DFT results

Q: What does DFT (r2SCAN) give for TaNbMn (Imma) (on the lattice of TaVMn) (remark: without LO-TO splitting)?
A: The maximum zone-center phonon frequency (no LO-TO splitting) is 444 cm-1.

Q: What does MACE-MPA-0 (machine-learned potential) give for Al2Ni3Ti2Zn (P-4m2) (remark: without LO-TO splitting)?
A: The maximum zone-center phonon frequency (no LO-TO splitting) is 300 cm-1.

Task: estimate the DFT (PBEsol) result for SSe2Te3Zn6 (C2) (remark: without LO-TO splitting).
Answer: maximum zone-center phonon frequency (no LO-TO splitting) 203 cm-1

Task: estimate the DFT-LDA result for AlAsBiIn (Pmm2) (remark: without LO-TO splitting).
Answer: maximum zone-center phonon frequency (no LO-TO splitting) 312 cm-1

Q: What does DFT (PBEsol) give for orthorhombic LaO3Sc (Pnma) (+1.6% biaxial strain parallel to (001), zero out-of-plane strain) (remark: without LO-TO splitting)?
A: The maximum zone-center phonon frequency (no LO-TO splitting) is 627 cm-1.

Task: estimate the DFT (PBEsol) result for CuGeLaY (Amm2) (remark: without LO-TO splitting).
Answer: maximum zone-center phonon frequency (no LO-TO splitting) 197 cm-1

Q: What does PET-OMAD-S (machine-learned potential) give for Nb3W2 (R-3m) (remark: without LO-TO splitting)?
A: The maximum zone-center phonon frequency (no LO-TO splitting) is 218 cm-1.

Q: What does MACE-MPA-0 (machine-learned potential) give for O4SrTe (R-3m) (remark: without LO-TO splitting)?
A: The maximum zone-center phonon frequency (no LO-TO splitting) is 718 cm-1.

Task: estimate the SOGGA result for chalcopyrite CuInS2 (I-42d) (+1% (001) biaxial strain) (remark: without LO-TO splitting).
Answer: maximum zone-center phonon frequency (no LO-TO splitting) 319 cm-1
As measured, unstrained CuInS2 (I-42d) has a highest zone-centre phonon of 328 cm⁻¹ (infrared spectroscopy).

Task: estimate the DFT (PBEsol) result for Ru2NiAl3 (P4/mmm) (remark: without LO-TO splitting).
Answer: maximum zone-center phonon frequency (no LO-TO splitting) 364 cm-1

Task: estimate the DFT (r2SCAN) result for MoRu2Ni2 (I4mm) (+1.5% shear strain between [001] and [110]) (remark: without LO-TO splitting).
Answer: maximum zone-center phonon frequency (no LO-TO splitting) 250 cm-1

Task: estimate the DFT (PBEsol) result for CuPd3 (P63/mmc) (remark: without LO-TO splitting).
Answer: maximum zone-center phonon frequency (no LO-TO splitting) 249 cm-1

Q: What does PET-MAD-S 1.6 (machine-learned potential) give for Al2As4Ga3P (R3m) (constrained to the In3Al2PAs4 lattice) (remark: without LO-TO splitting)?
A: The maximum zone-center phonon frequency (no LO-TO splitting) is 335 cm-1.

Task: estimate the PET-OMAD-S (machine-learned potential) result for MoTaW4 (Cmmm) (remark: without LO-TO splitting).
Answer: maximum zone-center phonon frequency (no LO-TO splitting) 227 cm-1

Task: estimate the CHGNet 0.3.0 (machine-learned potential) result for MgPb2Se4Sn (P2/m) (+2.25% uniaxial deformation along [010]) (remark: without LO-TO splitting).
Answer: maximum zone-center phonon frequency (no LO-TO splitting) 126 cm-1

Q: What does BEEF-vdW give for GeIn2O6Zn (P-3m1) (constrained to the ZnGa2GeO6 lattice) (remark: without LO-TO splitting)?
A: The maximum zone-center phonon frequency (no LO-TO splitting) is 683 cm-1.